[DFT-PBEsol] Cr3B4 [#71], -0.8% uniaxial strain along [001]: electronic DOS in a window of about ±0.2 eV centered on the Fermi energy = 0.651 states/eV per atom, energy difference ΔE with respect to the unstrained lattice = 0.935 meV per atom, uniaxial stress (+ tensile, − compressive) = -4.652 GPa
[PET-MAD-S 1.6 (machine-learned potential)] Na2TiF6 [#162]: atomic volume = 12.7 A^3/atom; vs lab value: Na2TiF6 (P-3m1): volume 13.93 Å³/atom (diffraction)
[HSE12] La6In2AlGe [F222]: electronic DOS in a window of about ±0.2 eV centered on the Fermi energy = 0.511 states/eV per atom
[r²SCAN+rVV10] SrPtIn [#62]: formation energy = -0.87 eV atom⁻¹
[DFT-PBEsol] K2CO3 [#11] (remark: doubtful): hole effective mass (harmonic mean over directions) = 4.703 m_e
[WC] MgZrPd2 [#123]: atomic volume = 17.1 A^3/atom
[PET-OMat-S (machine-learned potential)] FeCo3 [P63/mmc]: lowest optical phonon frequency at Γ (imaginary shown as negative) = 115.1 cm⁻¹
[r²SCAN+D3(BJ)] Re2SSeTe2 [#160]: electronic DOS in a window of about ±0.2 eV centered on the Fermi energy = 0.814 states/eV per atom
[DFT-PBEsol] Mn5Sn6 [#71] (remark: not the ground state; without LO-TO splitting): highest-frequency Γ mode without LO–TO splitting = 205 cm⁻¹
[GAM] Hf3ScSb2 [P-4m2]: atomic volume = 21.5 A^3/atom
[MACE-MPA-0 (machine-learned potential)] BaAu2Si [#160] (remark: without LO-TO splitting): highest-frequency Γ mode without LO–TO splitting = 211 cm⁻¹
[PET-MAD-S 1.6 (machine-learned potential)] Fr3CsBrCl3 [#38]: B_0 = 10 GPa
[EAM (force field)] FeCo9Pt2 [#156], +3% biaxial strain in the (11-20) plane: atomic volume = 12.0 A^3/atom
[PET-OMat-S (machine-learned potential)] Ba2CoAuN2 [Pmmm]: formation energy = -0.34 eV atom⁻¹
[DFT (r2SCAN)] BaAgNiAl5 [#5]: electronic DOS in a window of about ±0.4 eV centered on the Fermi energy = 0.294 states/eV per atom
[PET-OMAD-S (machine-learned potential)] AgNiIn2 [#156], at 16 GPa: atomic volume = 16.1 A^3/atom
[DFT (LDA)] BaFeSO6 [#149]: magnetic moment = 0.22 Bohr magnetons per atom
[HISS] UCo4Al [#216]: electronic DOS in a window of about ±0.2 eV centered on the Fermi energy = 0.511 states/eV per atom
[DFT (LDA)] Ti4Si2CN [P-3m1]: formation energy = -1.29 eV atom⁻¹
[DFT-PBEsol] AgInSn [#12]: mean bond length between the Ag site and its 7 nearest neighbours = 2.842 Å
[DFT (r2SCAN)] In2AlAs2Sb [#164], -0.5% biaxial strain in the (0001) plane: length of lattice vector a = 3.924 Å, length of lattice vector c = 10.30 Å, ρ = 6.385 g/cc, mean nearest-neighbor separation = 2.785 Å, d_min(Al–first shell) = 2.673 Å, maximum first-shell Al–neighbour separation r_max = 2.673 Å
[hybrid DFT (HSE06)] LaAlF6 [#225], -1% uniaxial strain along [110] (remark: doubtful): hole effective mass (harmonic mean over directions) = 5.853 m_e
[DFT-PBEsol] Ca5P8 [#12], +1% biaxial strain in the (001) plane: hole effective mass (harmonic mean over directions) = 0.590 m_e, energy difference ΔE with respect to the unstrained lattice = 1.514 meV per atom, direction-averaged in-plane stress σ_ip (positive for tension) = 1.167 GPa
[DFT (r2SCAN)] V5Sb4 [I4/m]: theoretical bandgap energy = 0.00 eV
[HSE06+D3] C8H4As2 [P21/c], at 4 GPa: length of lattice vector a = 3.804 Å, unit cell dimension b = 7.994 Å, length of lattice vector c = 11.18 Å, ρ = 2.512 g/cc, mean nearest-neighbor separation = 1.253 Å, d_min(H–first shell) = 1.080 Å
[PBE0] Cs2Na2HfSe4 [C222]: theoretical bandgap energy = 4.07 eV
[MACE-MPA-0 (machine-learned potential)] Pd4AuIn [#12]: formation energy = -0.32 eV atom⁻¹
[DFT (r2SCAN)] Ti3CrCN [Amm2], spins up-up-down (remark: doubtful): atomic volume = 11.9 A^3/atom
[DFT (r2SCAN)] Lu3ScSb4 [#221], +3% uniaxial strain along [111], other dimensions held: theoretical bandgap energy = 0.00 eV
[DFT (r2SCAN)] TaZrAl4 [F-43m]: electronic DOS in a window of about ±0.2 eV centered on the Fermi energy = 0.416 states/eV per atom
[DFT-PBEsol] RhCu4Al5 [#12]: atomic volume = 13.8 A^3/atom
[DFT (r2SCAN)] VFeAs2 [Pmc21]: formation energy = -0.33 eV atom⁻¹